{"formula": "SnGeS₄", "sg": "I4̄", "case": "(100) in-plane biaxial strain of +4.5%", "xc": "HSE06+BSE", "binding energy of the lowest Q = 0 exciton [eV]": 0.466, "excitation energy of the lowest-lying bright excitonic state [eV]": 2.843, "refractive index at 589 nm including excitonic effects": 2.577}
{"formula": "MoHf₂", "sg": "P3̄m1", "xc": "DFT-HSE06", "bulk modulus K [GPa]": 142}
{"formula": "BaCd₂P₂", "sg": "I4/mmm", "xc": "DFT-HSE06", "mass per unit volume [g/cm³]": 5.650, "mean NN distance [Å]": 2.860, "unit-cell edge length a [Å]": 4.268, "length of lattice vector c [Å]": 13.68, "average of the 4 shortest interatomic distances from the Cd site [Å]": 2.700}
{"formula": "2H-GaP", "case": "(112̄0) in-plane biaxial strain of -1.5%", "xc": "DFT-r2SCAN", "lowest q = 0 optical phonon frequency ν_opt (minus sign if imaginary) [1/cm]": 82.93, "direction-averaged lattice contribution to the thermal conductivity at 300 K [W/(m K)]": 125.4, "lattice thermal conductivity κ_⊥ (normal to c) at 300 K [W/(m K)]": 129.1, "κ_ph ∥ c at 300 K [W/(m K)]": 118.0, "mean κ_lat of the monoisotopic crystal at T = 300 K [W/(m K)]": 139.8, "experimental value": "GaP (F-43m): thermal conductivity = 0.77 W/(cm K) (300 K, n-type); unstrained GaP (F-43m): thermal conductivity = 110 W/(m K) (300 K); unstrained GaP (zincblende, F-43m): thermal conductivity = 77 W/(m K) (298 K)"}
{"formula": "BaBeSiO4", "sg": "Cm", "xc": "SevenNet-0+D3(BJ) (machine-learned potential)", "enthalpy of formation [eV/atom]": -3.03}
{"formula": "ZnMg₅Te₆", "sg": "P31m", "xc": "DFT-PBEsol", "v_L (polycrystal) [km/s]": 3.680, "speed of sound (shear waves, polycrystal) [km/s]": 1.750, "Debye temperature from elastic wave velocities [K]": 183.7}
{"formula": "Hf3ZrIr4As4", "sg": "P-43m", "xc": "AM05", "V/N [Å³/atom]": 18.6}
{"formula": "hexagonal ZnTe", "sg": "P6₃mc", "case": "-1.5% [112̄0] uniaxial strain", "xc": "DFT-r2SCAN", "V/N [Å³/atom]": 28.4, "experimental value": "unstrained ZnTe (P63mc): volume = 27.59 Å³/atom (diffraction)"}
{"formula": "Cu₂RbCs₃AsP", "sg": "Pm", "xc": "DFT-r2SCAN", "remark": "doubtful", "total (electronic + ionic) dielectric constant": 12.1}
{"formula": "Zr3W", "sg": "Pm-3n", "xc": "DFT-r2SCAN", "V/N [Å³/atom]": 20.7}
{"formula": "In₂CuAgNi₂", "sg": "P3m1", "xc": "DFT-r2SCAN", "DOS within ~0.2 eV of E_F [states/eV per atom]": 0.454}
{"formula": "Zn₂Cd₂Se₃Te", "sg": "Pm", "case": "shear strain of +6.75% between the [001] and [010] directions", "xc": "DFT-PBEsol", "lowest q = 0 optical phonon frequency ν_opt (minus sign if imaginary) [1/cm]": 32.89}